DFT results

## Mn₂Ca₂AsCl₅ (space group R-3m, #166)
r2SCAN+U+rVV10 results
largest atomic moment: 4.51 μB
magnetisation: 0.00 T
lead of parallel spins over the best other order: -188 meV per magnetic atom

## rock-salt NpO (space group Fm-3m)
r2SCAN results
density: 14.31 g/cm³
energy above competing phases: 88 meV/atom
cohesive energy: 6.35 eV/atom
states at Fermi level: 0.28 per eV per atom

## RbZnSb (space group P63/mmc)
PBE results
density: 4.34 g/cm³
energy above competing phases: -100 meV/atom
cohesive energy: 1.92 eV/atom

## technetium trioxide fluoride (space group P2₁/c, #14)
PBE results
density: 3.32 g/cm³
energy above competing phases: 27 meV/atom
cohesive energy: 5.00 eV/atom

## Mn₄Ra₃O₉ (space group P-6m2, #187)
r2SCAN+U results
remark: the magnetic order is undecided
largest atomic moment: 4.32 μB
magnetisation: 0.31 T
lead of parallel spins over the best other order: -57 meV per magnetic atom

## ZnNiFeV (space group F-43m, #216)
r2SCAN results
net moment: 0.00 μB per atom

## MnAsO4 (space group I41md)
r2SCAN+rVV10 results
volume: 9.7 Å³ per atom
measured: MnAsO4 (P21/c): volume = 11.89 Å³/atom (293 K, diffraction)

## AlInSrAs₂ (space group P-3m1, #164)
r2SCAN+rVV10 results
volume: 26.2 Å³ per atom

## barium metatitanate (space group C2, #5)
G0W0@r2SCAN results
least direct gap by G0W0 from r2SCAN: 3.92 eV
excess of the least direct gap over the band gap by G0W0 from r2SCAN: 0.00 eV
measured: BaTiO3 (tetragonal, P4mm): smallest direct gap = 3.13 eV (single crystal, 298 K, from k^2 extrapolation, optical absorption edge)

## MoCu₂O₄ (space group I4₁/amd, #141)
r2SCAN results
net moment: 0.00 μB per atom

## samarium oxide bromide (space group P4/nmm, #129)
HSE06 results
remark: 4f levels left out
theoretical band gap: 5.53 eV

## nitrogen(II) oxide (space group P2₁/m, #11)
r2SCAN+D4 results
theoretical band gap: 0.45 eV

## Ga₇Ru₆Co₃ (space group P4/mmm, #123)
PBE results
density: 9.88 g/cm³
energy above competing phases: 45 meV/atom
cohesive energy: 4.83 eV/atom
states at Fermi level: 0.95 per eV per atom

## FeNiKF₆ (space group P4mm, #99)
r2SCAN+U results
largest atomic moment: 3.97 μB
magnetisation: 0.00 T
lead of parallel spins over the best other order: -98 meV per magnetic atom

## Mg₅S₄Br₂ (space group P3m1, #156), nonmagnetic calculation
r2SCAN+rVV10 results
density: 3.00 g/cm³
cohesive energy: 3.82 eV/atom

## Al₃V₅Ta₄ (space group Amm2, #38)
r2SCAN results
density: 9.63 g/cm³
cohesive energy: 5.71 eV/atom
states at Fermi level: 0.97 per eV per atom